compound  space group  system  functional  remark  result  experiment
SbIn3O6  P21/m  -  HSEsol  -  calculated smallest direct gap 1.954 eV  -
C10H4Br2N4S4  P21/c  -  rVV10  -  volume 15 Å³/atom  volume = 15.41 Å³/atom (296 K, diffraction)
CmPt2  Fd-3m  ε_[111] = +1%, uniaxial  r2SCAN meta-GGA  -  net magnetic moment 2.4 μB/atom  -
Sn2CoNiSr  P4/nmm  (001) plane strained biaxially by -0.5%  CHGNet 0.3.0 (machine-learned potential)  -  energy relative to the unstrained cell 0.279 meV/atom; mean in-plane stress, positive in tension -0.429 GPa  -
InSH  Pm  +2% uniaxial strain along [001]  rev-vdW-DF2  -  mean electron effective mass 0.30 m_e  -
K2TlPO4  Imm2  -1.5% biaxial strain in the (001) plane  GGA-PBEsol  -  energy relative to the unstrained cell 2.295 meV/atom; mean in-plane stress, positive in tension -1.229 GPa  -
Al2Fe7  P-3m1  at a pressure of 2.5 GPa  OFR2  -  net magnetic moment 1.6 μB/atom  -
Ba2RuPbS6  P4/mmm  at 4 GPa  HSE06 hybrid DFT  doubtful  spin polarisation near the Fermi level -48.70 %  -
GaAlLi2K4P4  I222  at a pressure of 4 GPa  GGA-PBEsol  -  volume 20 Å³/atom  -
USb2 (uranium diantimonide)  P4/nmm  -  GGA-PBEsol  -  lattice constant a 4.250 Å; lattice constant c 8.506 Å; density 10.41 g/cm³; mean distance to the nearest neighbour 3.048 Å; shortest distance from Sb to its first shell of neighbours 3.005 Å; longest distance from Sb to its first shell of neighbours 3.203 Å  a = 4.27, c = 8.748 Å (anti-Cu2Sb type, single crystal), density = 10.04 g/cm³ (tetragonal)
HfZrPtS3Se3  Cm  -  HSE06+D3(BJ)  -  onset of strong absorption (10 per μm) 1.882 eV; reflectance at 589 nm 38.16 %; refractive index at 589 nm 4.014; refractive index at 193 nm 2.112; extinction coefficient at 193 nm 1.894  -
PbS  P63mc  -2% biaxial strain in the (0001) plane  r2SCAN+rVV10  -  strain normal to the (0001) plane 3.404 %  -
TcRb3O4  I-42m  ε_[100] = +1%, uniaxial  RS-DDH  -  calculated band gap 3.4 eV  -
UCsO3Br  P21/m  -  GGA-PBEsol  -  lowest optical phonon at the zone centre (negative if imaginary) 27.96 cm⁻¹; mean electronic relative permittivity 3.834; long-wavelength refractive index (mean over directions) 1.958  -
In2Ge3S3Te3  R3m  -  r2SCAN+rVV10  -  volume 25 Å³/atom  -
Al3Co4Nb  I4/mmm  (001) plane strained biaxially by +2%  SCAN+rVV10  -  net magnetic moment 0.3 μB/atom  -